Compound	Symmetry	Case	Functional	Remark	Calculated band gap [eV]	experimental value
post-perovskite calcium stannate	-	-	HSE06	-	4.39	CaSnO3 (Pnma): band gap = 4.4 eV (powder, diffuse reflectance)
calcium orthovanadate	P1̄	NSP calculation	r2SCAN	-	3.95	Ca3V2O8 (R3c): band gap = 3.55 eV (powder, UV-vis diffuse reflectance)
SrNi₂Sb₂	I4/mmm	-	r2SCAN	-	0.00	-
Dy₂HfO₅	C2/c	-	HSE06	4f levels left out	4.96	-
CoZn₃	I4/mmm	NSP calculation	r2SCAN	-	0.00	-
bismuth sulfate	C2/c	-	r2SCAN	-	5.03	-
LaGaSe2	P21/m	-	r2SCAN	-	0.34	-
sodium metasilicate	Cmc2₁	-	HSE06	-	5.81	-
AgZnGaS₃	C222₁	-	DD-r²SCANH with spin-orbit coupling	-	2.84	-
D019 Ti₃Ga	-	-	r²SCAN+rVV10	-	0.00	-
spinel magnesium indium selenide	-	-	HSE06	-	1.84	-
ordered K₀.₅Na₂.₅P	Immm	-	HSE06	-	0.49	-